Calculated properties

crystal & space group & system & method & remark & result & experiment \\
\hline
HfPdSi & #189 & - & DFT (LDA) & - & density of electronic states g(E) within roughly 0.2 eV on either side of the Fermi level 0.383 states/eV per atom & - \\
ordered Mg$_{0.5}$Cd$_{0.5}$Te & #160 & - & mBJ & - & calculated lowest direct bandgap 2.244 eV & - \\
CTaV & #11 & - & DFT-HSE06 & - & formation enthalpy -0.6 eV atom⁻¹ & - \\
Mg$_{2}$O$_{8}$Sb$_{2}$Sr & #148 & fixed SrMg$_{2}$P$_{2}$O$_{8}$ cell & r2SCAN+D3(BJ) & without LO-TO splitting & top zone-centre optical mode 878 1/cm & - \\
BaLi$_{2}$Se$_{2}$ & #139 & - & MVS & doubtful & electron effective mass m* 0.50 m0 & - \\
CoIrNb$_{2}$Si$_{4}$Zr$_{2}$ & #21 & - & MACE-MPA-0 (machine-learned potential) & without LO-TO splitting & top zone-centre optical mode 490 1/cm & - \\
wurtzite zinc monoselenide & - & -4.5% (10$\bar{1}$0) biaxial strain & DFT-r2SCAN & - & volume 22 Å3/atom & unstrained ZnSe (P63mc): volume 22.39 Å³/atom (diffraction) \\
LaNi$_{2}$Ti & #38 & - & DFT-r2SCAN & - & formation enthalpy -0.1 eV atom⁻¹ & - \\
Heusler AlIr$_{2}$Mn & #225 & - & vdW-DF2 & - & magnetic moment per atom 1.0 μB/atom & - \\
AlGaHgSe$_{3}$Te & #1 & - & DFT-r2SCAN & - & electron effective mass m* 0.17 m0 & - \\
AlNiP & P4/nmm & - & PET-OMat-S (machine-learned potential) & - & bulk elastic modulus 118 GPa & - \\
Al$_{2}$GaZn$_{2}$ & #10 & fixed Mg$_{2}$GaAl$_{2}$ cell & DFT-r2SCAN & - & density of electronic states g(E) within roughly 0.2 eV on either side of the Fermi level 0.378 states/eV per atom; ħω_p (directional average) 10.16 eV; ρ × λ (directional average) 6.744 10⁻¹⁶ Ω m² & - \\
SrAl2Se4 & I422 & - & PET-OMat-S+D3(BJ) (machine-learned potential) & - & Hill shear modulus 22.40 GPa; isotropic Young's modulus in the Voigt–Reuss–Hill (VRH) scheme 55.25 GPa; stiffness matrix element C11 51.39 GPa; stiffness matrix element C12 22.21 GPa; stiffness matrix element C13 18.59 GPa; stiffness matrix element C33 99.21 GPa & - \\
C$_{4}$MoSiV$_{2}$ & #156 & -0.5% (0001) biaxial strain & DFT-r2SCAN & - & lattice parameter a 3.130 Å; unit cell dimension c 10.76 Å; ρ 4.986 g/cm³; avg. NN distance r$_{NN}$ 1.914 Å; d$_{min}$(V–first shell) 1.888 Å; maximum distance from V to its first-shell neighbors 2.031 Å & - \\
B$_{2}$Na$_{2}$O$_{6}$Zr & #166 & - & MACE-MPA-0 (machine-learned potential) & without LO-TO splitting & top zone-centre optical mode 1172 1/cm & - \\
AlLi$_{2}$LuO$_{4}$ & #121 & - & DFT-r2SCAN & - & calculated lowest direct bandgap 5.777 eV & - \\
CuOSc$_{3}$ & #221 & - & DFT-PBEsol & - & volume 16 Å3/atom & - \\
Al$_{2}$LaRu$_{2}$ & #139 & - & DFT-PBEsol & - & formation enthalpy -0.4 eV atom⁻¹ & - \\
Pt$_{3}$Ru & #139 & - & DFT-PBEsol & - & intrinsic resistivity at 300 K 10 μΩ·cm & - \\
MnPtRhZn & #216 & - & DFT-PBEsol & - & lowest zone-center optical phonon frequency (negative if imaginary) 155.5 1/cm & - \\
NbSi & Pnma & - & MACE-MPA-0 (machine-learned potential) & - & formation enthalpy -0.6 eV atom⁻¹ & - \\
NbAl & P-6m2 & - & DFT-r2SCAN & without LO-TO splitting & top zone-centre optical mode 341 1/cm & - \\
NbTaC & P21/m & - & DFT-HSE06 & - & calculated band gap 0.0 eV & - \\
BaNiP$_{2}$V & #119 & +0.8% (110) biaxial strain & mTASK & - & magnetic moment per atom 0.2 μB/atom & - \\